Computed values

When Pb4SSeTe2 in Pmm2 is calculated with PET-OMAD-S (machine-learned potential), the lowest optical-branch frequency at the BZ center (negative for an imaginary mode) is -64.26 1/cm.
When IrIn6Si2O8 in Fm-3m ((001) in-plane biaxial strain of -2.4%) is calculated with SevenNet-0 (machine-learned potential), the mean atomic volume is 15.4 Å³/atom.
When 3R-CuInO2 is calculated with optB88-vdW (remark: without LO-TO splitting), the highest Γ-point phonon frequency is 622 1/cm. Experiment gives it a highest zone-centre phonon of 678 cm⁻¹ (3-layer polytype, powder, Raman).
When Si3Sb4 in P6_3/m is calculated with PET-OMAD-S (machine-learned potential), the elastic stiffness constant C44 is 15.77 GPa.
When CaLaMn2O6 in Fm-3m is calculated with DFT-PBE, the magnetic moment is 0.70 μ_B/atom.
When MgHg2SeTe2 in P3m1 ([0001], [11-20] shear strain component = +0.75%) is calculated with DFT (LDA) (remark: doubtful: the cell may not be fully relaxed), the strain energy is 0.067 meV per atom.
We ran GW (G0W0 from PBE) on Al2InN3 in P-3m1 and found that its calculated bandgap is 3.29 eV.
We ran PET-OMat-S (machine-learned potential) on TaCr3Si4 in R3 (uniaxial [0001] strain of +1%) and found that its mean atomic volume is 13.3 Å³/atom.
We ran PBE+U on Sr5Co2V3O14 in P-3m1 and found that its magnetic moment is 0.21 μ_B/atom.
When NaBaGaF6 in P312 is calculated with DFT-PBE, the arithmetic mean of the Voigt and Reuss shear moduli is 20.56 GPa, the aggregate Young's modulus Y (VRH) is 53.91 GPa, the elastic stiffness constant C11 is 73.99 GPa, the elastic stiffness constant C12 is 36.72 GPa and the elastic stiffness constant C13 is 35.98 GPa.
We ran PET-OMAD-S (machine-learned potential) on MoNb2CN2 in P3m1 and found that its elastic stiffness constant C44 is 39.91 GPa, its ν_VRH is 0.394, its vL (polycrystal) is 6.535 km s⁻¹, its transverse acoustic velocity vT in polycrystalline form is 2.738 km s⁻¹ and its Debye temperature from elastic constants is 420.8 K.
We ran PET-MAD-S 1.6 (machine-learned potential) on Li4InGe in P-6m2 and found that its arithmetic mean of the Voigt and Reuss shear moduli is 14.01 GPa, its aggregate Young's modulus Y (VRH) is 36.61 GPa, its elastic stiffness constant C11 is 71.94 GPa, its elastic stiffness constant C12 is 21.85 GPa, its elastic stiffness constant C13 is 3.49 GPa and its elastic stiffness constant C33 is 82.65 GPa.
We ran PW91 on Ta3Se8 in R-3 (lattice fixed to that of Ir3Se8) and found that its D(E) averaged from about 0.4 eV below to about 0.4 eV above EF is 0.571 states/eV per atom.
When TiCoGe2Si2 in R3m is calculated with MACE-MPA-0 (machine-learned potential), the elastic stiffness constant C44 is 86.72 GPa, the ν_VRH is 0.288, the vL (polycrystal) is 5.888 km s⁻¹, the transverse acoustic velocity vT in polycrystalline form is 3.211 km s⁻¹ and the Debye temperature from elastic constants is 427.6 K.
When Ni2Cd6Zn5 in I-43m is calculated with DFT-PBE, the calculated lowest unoccupied minus highest occupied band energy on the Brillouin-zone sampling grid (can exceed the band gap, 0 if smaller than 0.1 eV) is 0.00 eV.
When CoIn3 in P4_2/mnm ((001) in-plane biaxial strain of +1.5%) is calculated with AM05, the D(E) averaged from about 0.4 eV below to about 0.4 eV above EF is 0.453 states/eV per atom.
When spherocobaltite (CoCO3) (FM ordering) is calculated with TPSS (remark: doubtful: it includes the strain energy of another functional's geometry), the ΔHf is -1.13 eV per atom. In the lab, CoCO3 (R-3c) shows a formation enthalpy of -713 kJ/mol, or -1.478 eV/atom (298 K).
We ran DFT-PBEsol on ordered Ge0.125Si0.875 in P-43m (remark: doubtful: the gap is so narrow that the bands may be inverted) and found that its electron effective mass m* is 0.28 m_0.
We ran DFT (r2SCAN) on an isolated sheet of GaSe (+0.5% uniaxial strain along the shortest lattice vector) and found that its strain energy is 0.109 meV per atom and its uniaxial stress (tension positive) is 0.388 N/m.
When NbSi6C5Ge2 in R3m is calculated with r²SCAN+rVV10, the D(E) averaged from about 0.4 eV below to about 0.4 eV above EF is 0.292 states/eV per atom.
When ordered Hf0.2Zr0.6Ti0.2N in Cm (uniaxial [001] strain of -1.2%) is calculated with DFT-PBEsol, the mean atomic volume is 11.2 Å³/atom.
We ran DFT-PBEsol on TiSi2C2Sn in P3m1 (remark: doubtful) and found that its spin polarization near the Fermi level is 35.96 %.
When ordered Zr0.5Hf0.5Si0.5Ge0.5 in Pmmm is calculated with DFT-PBEsol, the D(E) averaged from about 0.2 eV below to about 0.2 eV above EF is 0.430 states/eV per atom and the average vF is 4.212 10⁵ m/s.
We ran DFT-PBE on K2PtH6 in Fm-3m (remark: doubtful) and found that its hole effective mass mh* harmonically averaged over directions is 2.371 m_0.
We ran DFT-PBEsol on zinc blende CdS in F-43m (ε_biax = +1.5% in the (111) plane, all other strains zero) (remark: doubtful) and found that its εs is 10.4. As measured, unstrained CdS (P63mc) has a static permittivity of 9.1.
When YTaO4 in P-4m2 is calculated with RPBE, the calculated bandgap is 2.50 eV. Measurements on YTaO4 (phase not stated) find an optical gap of 5.0 eV (luminescence excitation spectrum).
When hcp Co in P63/mmc (at 6 GPa) is calculated with WC, the magnetic moment is 1.55 μ_B/atom. Measurements on Co (P63/mmc) at ambient pressure find a saturation moment per atom of 1.72 μB (single crystal, Magnetization curves down to 2.4 K).
When an isolated sheet of Fe2SbCl (lattice fixed to that of Fe2AsCl) is calculated with vdW-DF-cx (remark: doubtful), the WF is 4.99 eV.
When ordered CdSe0.75Te0.25 in P3m1 (ε_biax = +2.4% in the (0001) plane, all other strains zero) is calculated with DFT (LDA), the strain energy is 12.46 meV per atom and the average in-plane normal stress (+ tensile, − compressive) is 2.722 GPa.
When ordered CoGe0.25Si0.75 in R3 (ε_biax = +1% in the (0001) plane, all other strains zero) is calculated with GFN1-xTB (tight binding), the strain energy is 2.988 meV per atom and the average in-plane normal stress (+ tensile, − compressive) is 3.956 GPa.
We ran WC on ZrSiO4 in Cmmm (lattice fixed to that of ZrGeO4) and found that its calculated Eg^dir is 1.279 eV.
We ran DFT (LDA) on ordered Zr0.5Hf0.5Si in Pmmm (remark: without LO-TO splitting) and found that its highest Γ-point phonon frequency is 358 1/cm.